DFT results

crystal  space group  case  method  calculated band gap [eV]  measured
In3BN3P  P3m1  -1% biaxial strain in the (11-20) plane  HSE06  0.19  -
In2Se5  I4/m  -  HSE06  2.02  -
SrHfO3  Cmcm  +3% equibiaxial strain in (010), other strain components zero  DD-r2SCANH  6.47  unstrained SrHfO3 (cubic perovskite, Pm-3m): band gap 6.1 eV
Zn2LaS3  P-3m1  -  LDA  0.00  -
3R-TaS2  R3m  -1% biaxial strain parallel to (0001)  rev-vdW-DF2  0.00  -
InGa3AlSb5  R3m  -2% biaxial strain parallel to (0001)  r²SCAN  0.22  -
Ca2ZrPbO6  R3  -  HSE06  3.96  -
Sr2CaBN3  P4/mmm  -  HSE06  1.64  -
CaZnP  C2/m  uniaxial [010] strain of +3%  HSE12s  1.02  -
Rb2ThPbSeS3  Pm  fixed K2ThPbSeS3 cell  r2SCANh+SOC  2.52  -
La2CCl2  P-3m1  fixed Gd2CCl2 cell  r2SCAN+SOC  0.34  -
Sr4Li3AgAs4  Imm2  -  HSE06  1.46  -
Sr2GaSbO6  I4/m  -  HSE06  3.23  band gap 3.83 eV (B-site ordered tetragonal double perovskite, powder, 300 K, diffuse reflectance)
GeSiO4  Cmmm  at 16 GPa  HSEsol  5.96  -
MgY2Cu  P4mm  fixed MgY2Ag cell  HSE06  0.00  -
LuSbI6  C2  +1% biaxial strain parallel to (001)  HSE06+D3(BJ)  2.97  -
Rb6OTe2  Fm-3m  -  DD-RSH-CAM  2.97  -
RbAlSi  P-6m2  fixed CsAlSi cell  LDA  0.00  -
ZnIn2SnO6  R3  uniaxially strained by +2.4% along [0001], zero transverse strain  r2SCAN0  3.97  -
CdSiN2  I-42d  at 20 GPa  HSE06  3.57  -
Ga6PAs5  C222  on the lattice of Al6PAs5  HSE06  1.52  -
RbCO3  R-3c  on the lattice of CsCO3  PBEsol  0.00  -
TaWSi2C4  P3m1  -  SG4  0.00  -
In2S3  C2/m  -  PBEsol  0.91  In2S3 (I41/amd): band gap 2.12 eV (powder, optical characterisation)
Hg5S3Te2  Imm2  on the lattice of Cd5S3Te2  BEEF-vdW  0.00  -
ZrSn2S3Se3  P3m1  -  r2SCAN+D3(BJ)  0.78  -
Fe3PdN  Pm-3m  -  HSE12  0.00  -
Li3PSe4  P-43m  -  HSE06  3.16  -
Sn6SiC  P3m1  +0.75% biaxial strain parallel to (0001)  LDA  0.00  -
Ta8Si3C  P-3m1  -  r2SCAN+SOC  0.00  -
Ti3Au2Ga  P4/mmm  fixed Ti3Pt2Ga cell  LDA  0.00  -
BaNi2As2  C2/m  -  HSE06  0.00  band gap 0 eV (a metal, no gap)